Simulation summary

Within DFT-PBEsol, AlMnRu6 [P4/mmm, #123] is found to have an atomic volume of 13.1 A^3/atom.
Within DFT-PBEsol, H2Pd2Th [P6/mmm, #191] is found to have a lowest optical phonon frequency at Γ (imaginary shown as negative) of 57.01 cm⁻¹.
Sc3GaAl4O12 [R3] was studied in DFT-PBEsol, where its density equals 4.354 g/cc, its mean nearest-neighbour distance equals 1.907 angstrom, its a equals 5.025 angstrom, its c-axis lattice parameter equals 26.40 angstrom and its mean distance between the scandium site and the 6 closest atoms equals 2.117 angstrom.
NiPd2PtSi4 [Pm, #6] was studied in DFT (r2SCAN), where its average DOS within approximately ±0.4 eV of the Fermi level equals 0.264 states/eV per atom.
GeN4SiSn [Pm, #6] (+1% strain along [100], no Poisson relaxation) was studied in DFT-PBEsol, where its conduction-band effective mass equals 0.28 m_e.
TiMoS3Se [P3m1] (on the lattice of WMoS3Se) was studied in PBE+D3(BJ), where its mean nearest-neighbour distance equals 2.415 angstrom and its mean distance between the titanium site and the 6 closest atoms equals 2.454 angstrom.
HfWTi2O8 [Cmmm] (-2% uniaxial strain along [100]) was studied in DFT (r2SCAN), where its atomic volume equals 11.0 A^3/atom.
Hg2MgS2Se [P3m1, #156] was studied in SevenNet-0 (machine-learned potential), where its atomic volume equals 27.0 A^3/atom.
B2Ir3La [P6/mmm, #191] was studied in DFT-PBE, where its atomic volume equals 14.1 A^3/atom. Experiment gives it a volume of 13.82 Å³/atom (diffraction).
Within MACE-MPA-0 (machine-learned potential), carborundum [P-6m2, #187] is found to have an atomic volume of 9.6 A^3/atom. Measurements on SiC (R3m) find a volume of 10.33 Å³/atom (diffraction).
A nanosheet of Bi3SbSe6 was studied in PBEsol+D3(BJ), where its conduction band minimum below the vacuum level equals 4.89 eV.
BaSnO2 [P4mm] (-2.25% biaxial strain in the (001) plane) was studied in DFT (LDA) (remark: doubtful: it relaxed to a cell whose proportions differ from the given one's by over 8%), where its ΔE vs. the undeformed cell equals 6.298 meV/atom and its mean in-plane stress σ_∥ (positive = tensile) equals -2.544 GPa.